Computed values

- TiMo2 (space group I4/mmm): PBEsol E_form -0.16 eV atom⁻¹
- Ag3Bi intermetallic (space group Pm-3m, No. 221): optB88-vdW (remark: doubtful: it includes the strain energy of another functional's geometry) E_form 0.08 eV atom⁻¹
- AuSb4 (gold antimonide) (space group C2/c, No. 15): TPSS (remark: doubtful: it includes the strain energy of another functional's geometry) E_form 0.08 eV atom⁻¹
- HfZr2N3 (hafnium zirconium nitride) (space group P-3m1, No. 164): PET-OMat-S (machine-learned potential) E_form -1.82 eV atom⁻¹
- potassium triselenide (K2Se3) (space group Pnma, No. 62): PBEsol E_form -0.78 eV atom⁻¹
- Ge3N2P2 (space group Pm, No. 6): MACE-MPA-0 (machine-learned potential) E_form 0.14 eV atom⁻¹
- NbW2MoS8 (niobium tungsten molybdenum sulfide) (space group Pmm2, No. 25): r²SCAN+rVV10 (remark: doubtful: it includes the strain energy of another functional's geometry) E_form -1.07 eV atom⁻¹
- Li2TaNbO6 (lithium tantalum niobium oxide) (space group Pmm2, No. 25): PBEsol E_form -2.63 eV atom⁻¹
- NbW3S8 (space group P-6m2): LDA E_form -1.07 eV atom⁻¹
- In2Ga4Sb3As3 (space group P3m1): PBE E_form -0.19 eV atom⁻¹
- Ge2Bi2Te5 (space group Cm, No. 8): r2SCAN (remark: doubtful: it includes the strain energy of another functional's geometry) E_form -0.10 eV atom⁻¹ [experimental value: Ge2Bi2Te5 (P-3m1): formation enthalpy -210 kJ/mol, or -0.2418 eV/atom (powder, 298 K, EMF of concentration cells)]
- nordenskiöldine (CaB2SnO6): r2SCAN (remark: doubtful: it includes the strain energy of another functional's geometry) E_form -2.62 eV atom⁻¹
- Mo2HfCN2 (space group P3m1, No. 156): PET-OMAD-S (machine-learned potential) E_form -0.63 eV atom⁻¹
- TiZr2HfSi4 (titanium zirconium hafnium silicide) (space group Pmm2, No. 25): r2SCAN (remark: doubtful: it includes the strain energy of another functional's geometry) E_form -0.52 eV atom⁻¹
- TiW (space group P4/mmm): PW91 (remark: doubtful: it includes the strain energy of another functional's geometry) E_form 0.13 eV atom⁻¹
- Cu2RhPt (space group P3m1): optB88-vdW (remark: doubtful: it includes the strain energy of another functional's geometry) E_form 0.04 eV atom⁻¹
- RuIr (space group P3m1): MACE-MPA-0 (machine-learned potential) E_form -0.02 eV atom⁻¹
- In2GaSb3 (indium gallium antimonide) (space group C222_1, No. 20): MACE-MPA-0 (machine-learned potential) E_form -0.13 eV atom⁻¹
- HfFeH2 (space group Cmmm): MACE-MPA-0 (machine-learned potential) E_form -0.26 eV atom⁻¹
- KScHf2O6 (potassium scandium hafnium oxide) (space group Pmm2, No. 25): LAK E_form -3.47 eV atom⁻¹
- ordered Sn0.125Ge0.125Si0.75 (space group R3m, No. 160): SCAN (remark: doubtful: it includes the strain energy of another functional's geometry) E_form 0.09 eV atom⁻¹
- In2AlNAs2 (space group I-4m2): PBE E_form -0.08 eV atom⁻¹
- VMoAs2 (vanadium molybdenum arsenide) (space group P3m1, No. 156): PET-OMat-S (machine-learned potential) E_form -0.32 eV atom⁻¹
- TaWTe4 (tantalum tungsten telluride) (space group P-6m2, No. 187): r²SCAN+rVV10 (remark: doubtful: it includes the strain energy of another functional's geometry) E_form -0.22 eV atom⁻¹
- Sr2MnReSb4 (strontium manganese rhenium antimonide) (space group I-4m2, No. 119): PBE E_form -0.32 eV atom⁻¹
- Li2H (lithium hydride) (space group P-3m1, No. 164): PBE+D3 E_form -0.27 eV atom⁻¹
- Mg2Hg4S5Se (space group P3m1, No. 156): MACE-MPA-0 (machine-learned potential) E_form -0.54 eV atom⁻¹
- hexagonal K3Bi (space group P63/mmc): LDA (remark: doubtful: it includes the strain energy of another functional's geometry) E_form -0.43 eV atom⁻¹ [experimental value: formation enthalpy -226.4 kJ/mol]
- Cr3VSi4 (chromium vanadium silicide) (space group R3, No. 146): MACE-MPA-0 (machine-learned potential) E_form -0.35 eV atom⁻¹
- Au2GaAlO4 (gold gallium aluminum oxide) (space group P-3m1, No. 164): LDA (remark: doubtful: it includes the strain energy of another functional's geometry) E_form -1.76 eV atom⁻¹
- Li3Hf2Ir3B (lithium hafnium iridium boride) (space group R3m, No. 160): LDA (remark: doubtful: it includes the strain energy of another functional's geometry) E_form -0.43 eV atom⁻¹
- MgB12C2 (space group R-3m, No. 166): optB86b-vdW (remark: doubtful: it includes the strain energy of another functional's geometry) E_form -0.05 eV atom⁻¹